Simulation summary

Task: estimate the HSE06 result for CaZnOS (space group P3m1).
Answer: calculated electronic band gap 3.9 eV
Experimentally, CaZnOS (P63mc) has a band gap of 4.27 eV (powder, diffuse reflectance).

Task: estimate the HSE06 result for Ag₂Cu₂TiTe₄ (space group I4̄2m) (-0.75% biaxial strain in the (001) plane).
Answer: calculated electronic band gap 1.6 eV

Task: estimate the HSE06 result for vacancy-ordered double perovskite Cs₂TiCl₆.
Answer: calculated electronic band gap 3.6 eV
When Cs2TiCl6 (Fm-3m) is measured, the optical gap is 2.54 eV (film, optical absorption onset).

Task: estimate the HSE06 result for Sc₄Se₅S (space group Pm).
Answer: calculated electronic band gap 1.9 eV